Calculated properties

| formula | space group | case | functional | volume per atom [Å3/atom] | expt. |
|---|---|---|---|---|---|
| diamond cubic Si | - | - | WC | 20.1 | volume = 20.02 Å³/atom (diffraction) |
| NbMoSiC₃ | P3m1, trigonal | P3m1 site ordering, fraction of unlike pairs = 21% | DFT (PBEsol) | 12.3 | - |
| Pb₂CdSnSe₄ | R3̄m, rhombohedral | - | HSE06 hybrid DFT | 27.2 | - |
| Sr₂BiI | R3̄m, rhombohedral | - | DFT (PBEsol) | 39.4 | - |